Calculated properties

1. MoReB2 (I41md): r2SCAN meta-GGA average volume per atom 10.1 Å³/atom
2. Cs$_{3}$CuLi$_{2}$S$_{2}$Se (Pmmn): rev-vdW-DF2 average volume per atom 25.9 Å³/atom
3. Cu$_{2}$N$_{6}$Re$_{3}$ (P6$_{3}$/mcm): r2SCAN meta-GGA average volume per atom 11.5 Å³/atom
4. As$_{10}$GdPSb$_{12}$Te$_{36}$ (Cm): r2SCAN+rVV10 average volume per atom 31.5 Å³/atom
5. AuRhSn$_{3}$ (R3m): r2SCAN meta-GGA average volume per atom 22.1 Å³/atom
6. MoTa$_{5}$Te$_{4}$ (Cmmm): r2SCAN+rVV10 average volume per atom 22.1 Å³/atom
7. Mg$_{15}$O$_{18}$V$_{2}$ (C2/m): r2SCAN+U average volume per atom 9.5 Å³/atom
8. tricalcium silicate (R3m): r2SCAN meta-GGA average volume per atom 12.7 Å³/atom; vs experimental value: volume = 13.10 Å³/atom (diffraction)
9. Mn4O7 (R-3): r2SCAN+U average volume per atom 11.2 Å³/atom
10. O$_{55}$W$_{18}$ (P-1): r2SCAN meta-GGA average volume per atom 13.8 Å³/atom
11. C$_{5}$MoScW$_{2}$Zr (Pm): DFT-LDA average volume per atom 10.7 Å³/atom
12. NaAgScInO4 (P21/m): r2SCAN meta-GGA average volume per atom 13.1 Å³/atom